Calculated properties

* Cu3Au-type InNi3, [001] axis strained uniaxially by -2.4%: DFT-r2SCAN net magnetization 0.23 μB per atom
* NiRu2W (I4/mmm, No. 139), constrained to the WCo2Ni lattice: DFT-PBEsol net magnetization 0.00 μB per atom
* Cu2Ni3 (R-3m, No. 166), under 8 GPa: DFT-PBEsol net magnetization 0.23 μB per atom
* Mn5Ru (Cmmm): DFT-PBEsol (remark: doubtful) net magnetization 0.12 μB per atom
* VBi2O5 (Cmc2_1, No. 36): AM05 net magnetization 0.12 μB per atom
* ordered Co2Ge0.5Si0.5 (P4/mmm, No. 123), constrained to the Pt4GeSi lattice: MS0 net magnetization 0.89 μB per atom
* PbVO2 (R-3m, No. 166), [11-20] axis strained uniaxially by +2%: DFT-r2SCAN net magnetization 0.46 μB per atom
* MnHfGe (P-62m, No. 189): HSE12s net magnetization 1.02 μB per atom
* Na2Rh (Fm-3m), at 4 GPa: r2SCAN+SOC net magnetization 0.03 μB per atom
* cubic perovskite strontium ferrate(IV) (Pm-3m, No. 221), [001] axis strained uniaxially by +1.5%: r2SCAN+SOC net magnetization 0.78 μB per atom; vs expt.: unstrained SrFeO3 (Pm-3m): saturation moment per atom 0.7 μB (in a saturating field, 4 K, pulsed-field magnetization along [111])
* NiVBaP2 (I-4m2, No. 119): DFT-HSE06 net magnetization 0.20 μB per atom
* GaCrIr2O8 (Immm, No. 71): DFT-r2SCAN net magnetization 0.06 μB per atom
* BaIrF6 (barium hexafluoroiridate(IV)) (R-3m, No. 166): SCAN net magnetization 0.12 μB per atom
* wolframite nickel tungsten oxide, biaxially strained by +1.5% in the (010) plane: LDA+U (remark: not the ground state) net magnetization 0.33 μB per atom
* D019 SnFe3, under +3.6% shear between [11-20] and [0001]: DFT-HSE06 net magnetization 2.18 μB per atom; vs expt.: SnFe3 (P63/mmc): net moment 1.7 μB/atom (at 2 K, by SQUID magnetometry, on a single crystal)
* ordered Ti0.5Hf0.5WN2 (Pmm2, No. 25): optPBE-vdW net magnetization 0.04 μB per atom